{"formula": "tetragonal ZnCd2Se3", "sg": "I-4m2", "case": "at 1.5 GPa", "measured": "ZnCd2Se3 (alloy, P63mc) at ambient pressure: band gap 1.99 eV (295 K, photoluminescence)", "xc": "HSE06", "theoretical energy gap [eV]": 1.76}
{"formula": "tetragonal CrP", "sg": "I4_1md", "xc": "PBEsol+SOC", "density of states within about 0.2 eV of the Fermi energy [states/eV per atom]": 0.965}
{"formula": "tetragonal Al3Ru2Rh", "sg": "P4/mmm", "xc": "rSCAN", "remark": "doubtful: it includes the strain energy of another functional's geometry", "formation energy from the elements [eV/atom]": -0.86}
{"formula": "tetragonal Sn2CaSb", "sg": "P4/mmm", "case": "-3% biaxial strain in the (001) plane", "xc": "r2SCAN", "density of states within about 0.2 eV of the Fermi energy [states/eV per atom]": 0.490, "average in-plane stress (σxx + σyy)/2 (tensile > 0) [GPa]": -1.798}
{"formula": "orthorhombic AlWO4", "sg": "Cmmm", "case": "-4.5% uniaxial strain along [001], other dimensions held", "xc": "LDA", "density of states within about 0.2 eV of the Fermi energy [states/eV per atom]": 0.190}
{"formula": "rhombohedral AlAgS2", "sg": "R-3m", "xc": "r2SCAN", "lowest optical phonon frequency at Γ (imaginary shown as negative) [1/cm]": 67.23, "lattice thermal conductivity (κxx + κyy + κzz)/3 at 300 K [W m-1 K-1]": 9.869, "κL perpendicular to c at 300 K [W m-1 K-1]": 9.526, "lattice thermal conductivity in the c direction at 300 K [W m-1 K-1]": 10.56, "orientation-averaged phonon thermal conductivity at 300 K for isotopically pure material [W m-1 K-1]": 9.933}
{"formula": "hexagonal CuCd", "sg": "P-6m2", "xc": "PET-OMAD-S (machine-learned potential)", "atomic volume [Å³/atom]": 15.6}
{"formula": "hexagonal GaZnMo4C2", "sg": "P-6m2", "xc": "HSE06", "atomic volume [Å³/atom]": 13.1}